First-principles data

TaNbO5 (#12), +1% uniaxial strain along [010] by PBE → lattice constant a 13.71 Å, lattice constant b 7.848 Å, lattice constant c 3.856 Å, density 5.903 g/cm³, mean distance to the nearest neighbour 1.948 Å, shortest distance from Nb to its first shell of neighbours 1.913 Å
TiPt2NiSi4 (Pm) by PBEsol → lattice constant a 5.465 Å, lattice constant b 3.479 Å, lattice constant c 6.040 Å, density 8.807 g/cm³, mean distance to the nearest neighbour 2.397 Å, β of the conventional cell 90.06 °
MgCdZn2O4 (#6), -0.8% biaxial strain in the (001) plane by PBE → lattice constant a 5.384 Å, lattice constant b 3.335 Å, lattice constant c 5.931 Å, density 5.168 g/cm³, mean distance to the nearest neighbour 2.015 Å, shortest distance from Zn to its first shell of neighbours 1.961 Å
InAlN2 (#8), +1.5% uniaxial strain along [100] by LDA → lattice constant a 12.20 Å, lattice constant b 3.266 Å, lattice constant c 5.718 Å, density 5.624 g/cm³, mean distance to the nearest neighbour 1.947 Å, shortest distance from In to its first shell of neighbours 2.082 Å
InGaAsSb (Pmm2), -1.2% biaxial strain in the (100) plane by PBEsol → lattice constant a 4.323 Å, lattice constant b 4.275 Å, lattice constant c 6.050 Å, density 5.661 g/cm³, mean distance to the nearest neighbour 2.570 Å, shortest distance from In to its first shell of neighbours 2.626 Å
LiFeSb2O7 (#5) by PBE+U → lattice constant a 6.475 Å, lattice constant b 8.812 Å, lattice constant c 5.287 Å, β of the conventional cell 101.8 °
c-Zr3N4 by PBEsol → lattice constant a 6.705 Å, density 7.264 g/cm³, mean distance to the nearest neighbour 2.234 Å [experimental value: a = 6.74 Å (cubic (c-Zr3N4)), density 7.15 g/cm³ (cubic (c-Zr3N4))]
InGa4Al3N8 (#8), +2% uniaxial strain along [001] by PBE → lattice constant a 11.89 Å, lattice constant b 3.204 Å, lattice constant c 11.42 Å, density 5.098 g/cm³, mean distance to the nearest neighbour 1.951 Å, shortest distance from Al to its first shell of neighbours 1.920 Å
Ba2HgZnO4 (#3) by PBE → lattice constant a 7.236 Å, lattice constant b 6.038 Å, lattice constant c 10.47 Å, density 6.581 g/cm³, mean distance to the nearest neighbour 2.154 Å, β of the conventional cell 90.20 °
Ta2MoHg (#225), at 4 GPa by PBEsol → lattice constant a 6.501 Å, density 15.92 g/cm³, mean distance to the nearest neighbour 2.815 Å, shortest distance from Ta to its first shell of neighbours 2.815 Å, longest distance from Ta to its first shell of neighbours 2.815 Å, change in volume -1.797 %
Fe4CoPt3 (I4/mmm), +1.2% biaxial strain in the (001) plane by PBE → lattice constant a 3.857 Å, lattice constant c 14.53 Å, density 13.34 g/cm³, mean distance to the nearest neighbour 2.626 Å, shortest distance from Co to its first shell of neighbours 2.604 Å, longest distance from Co to its first shell of neighbours 2.727 Å
α-Bi, -1.5% uniaxial strain along [1-100] by PBEsol → lattice constant a 4.477 Å, lattice constant c 11.71 Å, density 10.15 g/cm³, mean distance to the nearest neighbour 3.065 Å, shortest distance from Bi to its first shell of neighbours 3.065 Å, longest distance from Bi to its first shell of neighbours 3.444 Å [experimental value: unstrained Bi (R-3m): density 9747 kg/m³ (293 K); unstrained Bi (α, R-3m): a = 4.546, c = 11.862 Å (298 K, hexagonal cell, average of several determinations)]
WMoO6 (#123) by r²SCAN → lattice constant a 3.793 Å, lattice constant c 7.587 Å, density 5.717 g/cm³, mean distance to the nearest neighbour 1.896 Å
α-BeCl2 (#72) by PBE+D3(BJ) → lattice constant a 5.168 Å, lattice constant b 9.771 Å, lattice constant c 5.205 Å, density 2.019 g/cm³, mean distance to the nearest neighbour 2.032 Å [experimental value: a = 5.285, b = 9.807, c = 5.227 Å (diffraction, on the paper's own axes), density 1.899 g/cm³ (orthorhombic, 298 K)]
La2AlLuO6 (#6), -0.8% biaxial strain in the (001) plane by PBE → lattice constant a 5.816 Å, lattice constant b 3.826 Å, lattice constant c 8.085 Å, density 5.688 g/cm³, mean distance to the nearest neighbour 2.035 Å, shortest distance from La to its first shell of neighbours 2.350 Å
TiW (#65), +3.6% uniaxial strain along [001] by PBE → lattice constant a 3.132 Å, lattice constant b 4.508 Å, lattice constant c 4.649 Å, density 11.72 g/cm³, mean distance to the nearest neighbour 2.745 Å, shortest distance from Ti to its first shell of neighbours 2.745 Å
In2Al5 (#139) by PBEsol → lattice constant a 2.951 Å, lattice constant c 30.61 Å, density 4.544 g/cm³, mean distance to the nearest neighbour 2.883 Å
LuScAuGa (#216) by PBEsol → lattice constant a 6.831 Å, density 10.14 g/cm³, mean distance to the nearest neighbour 2.958 Å
HfTa2Ge6 (#21) by r²SCAN → lattice constant a 5.013 Å, lattice constant b 8.642 Å, lattice constant c 6.830 Å, density 10.96 g/cm³, mean distance to the nearest neighbour 2.676 Å, shortest distance from Hf to its first shell of neighbours 2.726 Å
D022 NbAl3 (#139) by PBEsol → lattice constant a 3.826 Å, lattice constant c 8.573 Å, density 4.601 g/cm³, mean distance to the nearest neighbour 2.706 Å [experimental value: a = 3.844, c = 8.605 Å (D022); NbAl3 (DO22, I4/mmm): density 4.5 g/cm³ (approximate)]
TaNbP2 (#44) by PBE → lattice constant a 3.332 Å, lattice constant b 3.347 Å, lattice constant c 11.43 Å, density 8.750 g/cm³, mean distance to the nearest neighbour 2.537 Å, shortest distance from Ta to its first shell of neighbours 2.538 Å
O3-type NaCrS2 (R-3m) by PBEsol → lattice constant a 3.537 Å, lattice constant c 19.24 Å, density 3.324 g/cm³, mean distance to the nearest neighbour 2.505 Å [experimental value: a = 3.541, c = 19.35 Å (caswellsilverite), density 3.3 g/cm³ (caswellsilverite, calculated from cell, X-ray)]
Au3CuSn4 (C2/m), +2% biaxial strain in the (001) plane by r²SCAN → lattice constant a 13.42 Å, lattice constant b 4.424 Å, lattice constant c 7.367 Å, density 10.52 g/cm³, mean distance to the nearest neighbour 2.734 Å, shortest distance from Au to its first shell of neighbours 2.638 Å
HfTiN2 (#187), -1% biaxial strain in the (11-20) plane by PBEsol → lattice constant a 3.011 Å, lattice constant c 5.170 Å, density 10.32 g/cm³, mean distance to the nearest neighbour 2.144 Å, shortest distance from Hf to its first shell of neighbours 2.194 Å, longest distance from Hf to its first shell of neighbours 2.208 Å
MgCdSn2O6 (R3), +1% biaxial strain in the (0001) plane by PBE → lattice constant a 5.510 Å, lattice constant c 14.53 Å, density 6.132 g/cm³, mean distance to the nearest neighbour 2.104 Å, shortest distance from O to its first shell of neighbours 2.080 Å, longest distance from O to its first shell of neighbours 2.243 Å
Zr2WMoS8 (#6), +1% biaxial strain in the (001) plane by PBE+D3(BJ) → lattice constant a 5.917 Å, lattice constant b 3.338 Å, lattice constant c 11.88 Å, density 5.169 g/cm³, mean distance to the nearest neighbour 2.450 Å, shortest distance from Zr to its first shell of neighbours 2.523 Å
HfO2 (#29), -0.75% biaxial strain in the (001) plane by PBE → lattice constant a 5.228 Å, lattice constant b 5.010 Å, lattice constant c 5.102 Å, density 10.46 g/cm³, mean distance to the nearest neighbour 2.062 Å, shortest distance from O to its first shell of neighbours 2.033 Å [experimental value: unstrained HfO2 (phase not stated): density 10.2 g/cm³]
Ba2MgCl4I2 (#139), at 0.5 GPa by PBEsol → lattice constant a 7.860 Å, lattice constant c 10.32 Å, density 3.617 g/cm³, mean distance to the nearest neighbour 2.659 Å, shortest distance from Mg to its first shell of neighbours 2.380 Å, longest distance from Mg to its first shell of neighbours 2.380 Å
Ta2Nb3C5 (#187) by PBEsol → lattice constant a 3.025 Å, lattice constant c 14.29 Å, density 10.28 g/cm³, mean distance to the nearest neighbour 2.254 Å
Y2Mn2O7 (#227) by PBE+U → lattice constant a 10.02 Å [experimental value: a = 9.901 Å (powder)]
Zn2SSe (Pmn21), +0.8% biaxial strain in the (010) plane by r²SCAN → lattice constant a 3.932 Å, lattice constant b 6.722 Å, lattice constant c 6.454 Å, density 4.708 g/cm³, mean distance to the nearest neighbour 2.368 Å, shortest distance from Zn to its first shell of neighbours 2.335 Å
LaBrCl2 (#6) by PBEsol → lattice constant a 7.496 Å, lattice constant b 4.354 Å, lattice constant c 7.587 Å, density 4.431 g/cm³, mean distance to the nearest neighbour 2.950 Å, β of the conventional cell 118.7 °